First-principles data

| compound | space group | system | theory | remark | result | expt. |
|---|---|---|---|---|---|---|
| Pt3Mn | - | (111) thin film, roughly 9 Å in thickness, outermost Mn sites occupied by Mo | DFT-PBEsol | - | work function φ 5.53 eV | - |
| HfZrN2 | P4/mmm | - | PET-OMAD-S (machine-learned potential) | - | frequency of the lowest Γ-point optical mode (negative values denote imaginary frequencies) 172.0 cm-1 | - |
| orthorhombic Ga2Li2TeSe3 | Fmm2, #42 | - | PET-OMat-S (machine-learned potential) | - | Voigt–Reuss–Hill shear modulus 17.27 GPa; polycrystalline Young's modulus (Hill) 44.49 GPa; largest normal-mode wavenumber at the simulation cell's Brillouin-zone center 345.2 cm-1; formation energy referenced to the P-4m2 phases of LiGaSe2 and LiGaTe2 8.493 meV per atom; Hill-averaged Poisson ratio 0.288; aggregate compressional wave velocity VP 3.693 km/s | - |
| monoclinic ZnCdPb2SnSe5 | Cm, #8 | - | LAK | - | calculated band gap 0.89 eV | - |
| orthorhombic NbTi2N3 | Immm, #71 | - | DFT-PBEsol | - | density of states within about 0.2 eV of the Fermi energy 0.403 states/eV per atom | - |
| TiRuO4 | Cmmm | (100) surface, 9.7 Å film | PBEsol+U | - | work function φ 5.82 eV | - |
| orthorhombic Mo3WTe8 | Pmm2, #25 | V_{Mo}^{×} defect (site 2 of 3), 24-atom supercell, elemental reference states | DFT (LDA) | doubtful: the cell isn't fully relaxed | formation energy E_f 3.07 eV | - |
| monoclinic GaCuI4 | C2/m, #12 | Si_{Ga} defect, with 25% silicon | PBE+D3(BJ) | doubtful | unit-cell parameter c 7.041 Å | - |
| chalcopyrite AlAgSe2(110) surface | - | 10.4 Å thick film | HSE06@PBE | - | calculated smallest direct gap 2.700 eV | bulk AlAgSe2 (chalcopyrite, I-42d): band gap 2.55 eV |
| NiCuAl2 | Cm | - | optB86b-vdW | doubtful: it includes the strain energy of another functional's geometry | E_form -0.39 eV/atom | - |
| tetragonal SnSi7 | P-4m2, #115 | - | optB86b-vdW | - | calculated largest Eg near the Fermi energy 0.317 eV; calculated energy of the lowest unoccupied state relative to the highest occupied state 0.317 eV | - |
| orthorhombic TiNiGeV | Pmn21, #31 | - | DFT-PBEsol | - | E_form -0.38 eV/atom | - |
| 2H-SiGe(10-10) surface | - | slab thickness 10.2 Å, H-passivated | HSE06@PBE | - | calculated band gap 1.47 eV | Si0.5Ge0.5 (alloy, amorphous): optical gap 1.43 eV (film, hydrogenated a-Si,Ge:H, about 50 at.% Ge, magnetron sputtered, Tauc plot) |
| tetragonal Ni2LaGe2 | I4/mmm, #139 | - | DFT-r2SCAN | - | calculated band gap 0.00 eV | band gap 0 eV (a metal, no gap) |
| monoclinic CoNbTe2 | P21/c, #14 | 2D slab, thickness 1 layer | PBE+D3(BJ) | - | calculated band gap 0.00 eV | - |
| monoclinic HfGe5N4O6 | Cm, #8 | - | MACE-MPA-0+D3(BJ) (machine-learned potential) | doubtful: the cell and its end members may not have kept one structure | formation energy referenced to the Cmcm phases of Hf3N2O3 and Ge3N2O3 88.03 meV per atom | - |